First-principles data

We ran MACE-MPA-0+D3(BJ) (machine-learned potential) on Zr3Si3N8 [P-6] and found that its elastic constant C44 is 12.95 GPa, its Poisson's ratio (Hill average) is 0.433, its longitudinal speed of sound in a polycrystal is 5.652 km/s, its transverse speed of sound in a polycrystal is 1.945 km/s and its elastic Debye temperature is 279.1 K.

When Y2Al5In [I4/mmm] is calculated with MACE-MPA-0 (machine-learned potential), the elastic constant C44 is 58.00 GPa, the Poisson's ratio (Hill average) is 0.203, the longitudinal speed of sound in a polycrystal is 5.563 km/s, the transverse speed of sound in a polycrystal is 3.398 km/s and the elastic Debye temperature is 409.2 K.

We ran MACE-MPA-0 (machine-learned potential) on NiPb3P4 [I-42m] and found that its elastic constant C44 is 6.85 GPa.

We ran PET-OMat-S (machine-learned potential) on KSbN2O8 [R-3] and found that its elastic constant C44 is 30.07 GPa, its Poisson's ratio (Hill average) is 0.195, its longitudinal speed of sound in a polycrystal is 4.884 km/s, its transverse speed of sound in a polycrystal is 3.008 km/s and its elastic Debye temperature is 427.8 K.

We ran PET-OMat-S (machine-learned potential) on Ag3NiAl4 [R3] and found that its elastic constant C44 is 13.81 GPa, its Poisson's ratio (Hill average) is 0.445, its longitudinal speed of sound in a polycrystal is 4.254 km/s, its transverse speed of sound in a polycrystal is 1.337 km/s and its elastic Debye temperature is 181.1 K.

We ran SevenNet-l3i5 (machine-learned potential) on Ru3Co2Ni [P4/mmm] and found that its elastic constant C44 is 151.0 GPa.

We ran PET-OMat-S (machine-learned potential) on NaMgSb [P4/nmm] and found that its elastic constant C44 is 12.92 GPa, its Poisson's ratio (Hill average) is 0.273, its longitudinal speed of sound in a polycrystal is 3.686 km/s, its transverse speed of sound in a polycrystal is 2.059 km/s and its elastic Debye temperature is 224.8 K.

When Na6CS [P-6m2] is calculated with MACE-MPA-0 (machine-learned potential), the elastic constant C44 is 8.90 GPa.

When iron [Fm-3m] is calculated with DFT (PBEsol) (remark: doubtful), the elastic constant C44 is 266.0 GPa, the Poisson's ratio (Hill average) is 0.253, the longitudinal speed of sound in a polycrystal is 7.798 km/s, the transverse speed of sound in a polycrystal is 4.487 km/s and the elastic Debye temperature is 691.9 K. In the lab, Fe (Im-3m) shows a longitudinal speed of sound of 5950 m/s (298 K, electrolytic iron) and a transverse speed of sound of 3.22 km/s (soft iron). In the lab, Fe (α (bcc), Im-3m) shows a Debye temperature of 470 K (ferromagnetic). In the lab, Fe (α, bcc, Im-3m) shows a Poisson's ratio of 0.29.

We ran PET-OMAD-S (machine-learned potential) on ZrSiC2 [P3m1] and found that its elastic constant C44 is 20.15 GPa and its Poisson's ratio (Hill average) is 0.353.

When MoSn3S8 [R-3m] is calculated with PET-MAD-S 1.6 (machine-learned potential), the elastic constant C44 is 25.84 GPa.

When Fe3CoNi2 [P3m1] is calculated with PET-OMat-S (machine-learned potential), the elastic constant C44 is 83.23 GPa, the Poisson's ratio (Hill average) is -0.011, the longitudinal speed of sound in a polycrystal is 4.614 km/s, the transverse speed of sound in a polycrystal is 3.280 km/s and the elastic Debye temperature is 482.2 K.

When Bi2RuAlO6 [P4/mmm] is calculated with SevenNet-0 (machine-learned potential), the elastic constant C44 is 31.18 GPa.

When B2 MgLi is calculated with DFT (PBEsol), the elastic constant C44 is 29.12 GPa.

We ran MACE-MPA-0 (machine-learned potential) on Th2InH4 [I4/mcm] and found that its elastic constant C44 is 54.80 GPa, its Poisson's ratio (Hill average) is 0.265, its longitudinal speed of sound in a polycrystal is 4.236 km/s, its transverse speed of sound in a polycrystal is 2.394 km/s and its elastic Debye temperature is 327.5 K.

When Hg6SSe4Te [P3m1] is calculated with Stillinger-Weber (force field), the elastic constant C44 is 16.66 GPa, the Poisson's ratio (Hill average) is 0.344, the longitudinal speed of sound in a polycrystal is 3.024 km/s, the transverse speed of sound in a polycrystal is 1.473 km/s and the elastic Debye temperature is 161.4 K.

When CaZn2AsBi [P3m1] is calculated with PET-OMAD-S (machine-learned potential), the elastic constant C44 is 7.00 GPa.

When NiCu2Al2 [R3m] is calculated with SevenNet-l3i5 (machine-learned potential), the elastic constant C44 is 42.44 GPa, the Poisson's ratio (Hill average) is 0.360, the longitudinal speed of sound in a polycrystal is 5.841 km/s, the transverse speed of sound in a polycrystal is 2.730 km/s and the elastic Debye temperature is 391.4 K.

When Cd4SnSe5 [I4/mmm] is calculated with PET-OMat-S (machine-learned potential), the elastic constant C44 is 23.22 GPa, the Poisson's ratio (Hill average) is 0.288, the longitudinal speed of sound in a polycrystal is 3.732 km/s, the transverse speed of sound in a polycrystal is 2.035 km/s and the elastic Debye temperature is 232.7 K.

We ran DFT (PBEsol) on VRuSi [F-43m] and found that its elastic constant C44 is 47.45 GPa.

We ran PET-OMAD-S (machine-learned potential) on In3BP2As2 [R3m] and found that its elastic constant C44 is 24.70 GPa, its Poisson's ratio (Hill average) is 0.320, its Vickers hardness (empirical estimate) is 4.204 GPa, its longitudinal speed of sound in a polycrystal is 4.542 km/s, its transverse speed of sound in a polycrystal is 2.338 km/s and its elastic Debye temperature is 273.7 K.

We ran DFT (PBEsol) on tetracobalt nitride [Pm-3m] and found that its elastic constant C44 is 88.16 GPa and its largest spin moment on one atom is 1.902 μB. Experiment gives Co4N (Pm-3m) an ordered moment of 1.48 μB (film, for Co, 300 K, XMCD).

When Li2CdPb [Fm-3m] is calculated with DFT (PBEsol), the elastic constant C44 is 35.75 GPa and the Poisson's ratio (Hill average) is 0.282.

We ran PET-OMat-S (machine-learned potential) on Ge3SSeTe [P3m1] and found that its elastic constant C44 is 25.17 GPa, its Poisson's ratio (Hill average) is 0.266, its longitudinal speed of sound in a polycrystal is 3.389 km/s, its transverse speed of sound in a polycrystal is 1.915 km/s and its elastic Debye temperature is 218.5 K.